Simulation summary

Crystal, Symmetry, measured, Functional, Remark, Result
Ca₃ZrSi₂O₉, #14, -, r2SCAN0, -, calculated smallest direct gap 7.71 eV
orthorhombic I, -, volume 42.63 Å³/atom (diffraction), revPBE+D3, -, cell volume per atom 38.6 Å3/atom
cementite (Fe₃C), #62, "a = 5.09 Å (oP16, on the paper's own axes)", RPBE, -, cell parameter a 5.075 Å; lattice parameter b 6.774 Å; cell length c 4.527 Å
LaAu, Pnma, -, DFT-PBEsol, -, E_form -0.79 eV atom⁻¹
HoPO4, I41/amd, highest zone-centre phonon 1057 cm⁻¹ (Raman), r2SCAN+D3, without LO-TO splitting, highest Γ-point phonon frequency 1069 cm^-1
rhombohedral Bi, R-3m, "longitudinal speed of sound 2.18 km/s (plate (bulk) velocity), transverse speed of sound 1.1 km/s (polycrystal, 293 K), Debye temperature 120 K (rhombohedral, calorimetric)", BEEF-vdW, -, longitudinal elastic wave velocity 2.12 km s⁻¹; speed of sound (shear) 1.13 km s⁻¹; θ_Debye 106 K
monoclinic NiWO₄, -, "NiWO4 (P2/c): smallest direct gap 3.0 eV (nanostructure, UV-Vis-NIR absorbance)", DFT-PBE, -, calculated smallest direct gap 1.24 eV
C15 LaRu₂, -, -, PBE+D3, -, net spin moment 0.00 Bohr magnetons per atom
pyrochlore KOs₂O₆, -, a = 10.107 Å, revPBE, -, cell parameter a 10.239 Å
calcite-type CoCO₃, -, bulk modulus 125 GPa, "MS2, Reuss's bound, as under hydrostatic pressure", -, bulk modulus B0 126 GPa
titanite (CaTiSiO₅), #15, "CaTiSiO5 (titanite, P21/c): formation enthalpy -2601.4 kJ/mol (298.15 K)", r2SCAN+D3, -, E_form -3.36 eV atom⁻¹
rock-salt PbS, -, formation enthalpy -100 kJ/mol (298 K), DFT-PBEsol, -, E_form -0.54 eV atom⁻¹